crystal; symmetry; system; experiment; method; remark; ω_max(Γ) [1/cm]
ordered SrMg₀.₅Zn₀.₅; P4mm; -; -; HSE06 hybrid DFT; without LO-TO splitting; 189
Fe3Zn; Pm-3m; -; -; GGA-PBEsol; without LO-TO splitting; 306
Zr₃InB₄; Pmmm; -; -; HSE06 hybrid DFT; without LO-TO splitting; 792
L21 TiCo₂Si; -; -; -; AM05; without LO-TO splitting; 334
Fr₂CdH₄; I4/mmm; -; -; r2SCAN meta-GGA; "doubtful: two programs disagree under PBEsol; without LO-TO splitting"; 1095
YScNi₂Al₄; Amm2; -; -; MACE-MPA-0 (machine-learned potential); without LO-TO splitting; 359
zinc-blende InP; F-43m; under +1.2% shear between [110] and [001]; unstrained InP (zinc blende (B3), F-43m): highest zone-centre phonon 306.9 cm⁻¹ (confocal micro-Raman); r2SCAN meta-GGA; without LO-TO splitting; 297
stannite-type Cu₂ZnGeS₄; -; +2.4% axial strain in the [001] direction; -; HSE06 hybrid DFT; without LO-TO splitting; 386
InGaAlN₃; P3m1; -; -; r2SCAN meta-GGA; without LO-TO splitting; 775
Mg₂CoZn₂In; C2/m; -; -; GGA-PBEsol; without LO-TO splitting; 289
AlB2-type ScB2; P6/mmm; -; -; GGA-PBEsol; without LO-TO splitting; 768
ordered Mg₀.₄Zn₀.₆O; R3m; -; -; r2SCAN meta-GGA; without LO-TO splitting; 634
NaAg₂InCl₆; R3; -1.5% (0001) biaxial strain; -; GGA-PBEsol; without LO-TO splitting; 266
cubic BAs; F-43m; +1% (110) biaxial strain; unstrained BAs (zinc blende, F-43m): highest zone-centre phonon 698 cm⁻¹ (single crystal, 294 K, Raman spectroscopy); PET-OMat-S (machine-learned potential); without LO-TO splitting; 681
Cu2HgPbS4; I-42m; at 3 GPa; -; SevenNet-0 (machine-learned potential); without LO-TO splitting; 278
WIrTiAl; F-43m; -; -; r2SCAN meta-GGA; without LO-TO splitting; 328
PH₂F₃; Cmcm; P = 2 GPa; -; rVV10; without LO-TO splitting; 2611
Cu₃AsS₄; P-43m; +1% axial strain in the [110] direction; -; GGA-PBEsol; without LO-TO splitting; 330
Ni₂CuSn; I4/mmm; -2% (001) biaxial strain; -; r2SCAN meta-GGA; without LO-TO splitting; 247
CsPH₂; Imm2; -; -; r2SCAN meta-GGA; without LO-TO splitting; 2337
HgTl₂PbCl₄; C2/m; -3% equibiaxial strain in (100), other strain components zero; -; GGA-PBEsol; without LO-TO splitting; 213
Rb₂Li₂ThO₄; C2/m; -; -; GGA-PBEsol; without LO-TO splitting; 559
Ca₃ZnAl₃Sn₂; P-62m; -; -; SevenNet-0 (machine-learned potential); without LO-TO splitting; 258
IBr₃; P-1; -; -; DFT-LDA; without LO-TO splitting; 217